Simulation summary

[PBE] RuIr₃O₈ (Cmmm, No. 65): lattice constant a = 6.409 angstrom, unit cell dimension b = 6.410 angstrom, length of lattice vector c = 6.337 angstrom
[HSEsol] Cu3BiSe2O8Cl (Pmmn) (remark: doubtful): calculated largest gap near EF = 2.985 eV
[rigid-ion Morse (force field)] α-cristobalite SiO₂: V/N = 13.3 A^3/atom; vs expt.: volume = 14.35 Å³/atom (diffraction)
[MACE-MPA-0 (machine-learned potential)] GaAl2BN4 (Aem2): formation energy per atom = -0.99 eV/atom
[r2SCAN] AgCuIn₄, (100)-oriented film, about 10 Å thick (remark: doubtful): D(E) averaged from about 0.2 eV below to about 0.2 eV above EF = 0.432 states/eV per atom
[PBE0@PBE] orthorhombic MgSiN₂ (Pna2₁, No. 33), (010) facet, 9.7 Å film: E_vac − E_VBM = 6.81 eV
[MACE-MPA-0+D3(BJ) (machine-learned potential)] TiNiSn (I-4m2, No. 119), Ni-site Cu, under +0.75% of biaxial strain in the (001) plane, 1 in 8: energy of substitution = 0.91 eV
[HSE06@PBE] Ba₂OI₂ (Ibam, No. 72), I-site Te, 25% Te: calculated largest gap near EF = 2.297 eV, calculated energy separation between the highest filled and lowest empty states = 0.874 eV, net spin magnetization integrated over the cell = 1 μB, largest on-site spin moment = 0.302 μB
[LDA] L10 FePt (P4/mmm, No. 123), (110) facet, 3.8 Å film: D(E) averaged from about 0.2 eV below to about 0.2 eV above EF = 1.006 states/eV per atom, spin polarization ratio near the Fermi energy = -47.71 %, largest on-site spin moment = 2.923 μB
[PET-OMat-S (machine-learned potential)] CoPdPtNi (Pm, No. 6): Hill shear modulus = 85.14 GPa, E_Hill = 218.4 GPa, maximum zone-centre vibrational frequency of the computational cell = 237.4 1/cm, ΔE_mix vs. Cmmm CoPt₂Ni and Cmmm CoPd₂Ni = -10.73 meV atom⁻¹, ν (Hill average) = 0.283, longitudinal wave speed cL in a polycrystal = 4.633 km/s
[HSE06] Pt₄SeS₇ (P3m1, No. 156), freestanding sheet, 2 layers: calculated minimum direct energy gap = 2.093 eV
[PBE] CoAl₇ (P-1, No. 2), Co-site Mn, 1 in 4: D(E) averaged from about 0.4 eV below to about 0.4 eV above EF = 0.475 states/eV per atom, spin polarization ratio near the Fermi energy = -8.86 %, net spin magnetization integrated over the cell = 2.735 μB, largest on-site spin moment = 2.693 μB
[LDA] GeSiO₄ (C222₁, No. 20), Ge-site Al, 1 in 4: net spin magnetization integrated over the cell = 1 μB, largest on-site spin moment = 0.185 μB
[PBEsol] Ta₂O₅ (Pmmn, No. 59), (010) facet, 6.5 Å film: average nearest-neighbor distance = 1.926 angstrom, vertical distance between the film's topmost and bottommost nuclei = 4.524 angstrom, shortest interatomic distance = 1.879 angstrom
[PBE+D3(BJ)] In₃GaTeSe₃ (Cm, No. 8), freestanding sheet, 1 layer: energy of cleavage = 0.30 J m⁻²
[r²SCAN+D3(BJ)] Sb₂SeTe₂ (R3m, No. 160): lattice constant a = 4.198 angstrom, length of lattice vector c = 30.06 angstrom, crystal density = 6.274 g cm⁻³, average nearest-neighbor distance = 2.949 angstrom, mean layer spacing = 10.02 angstrom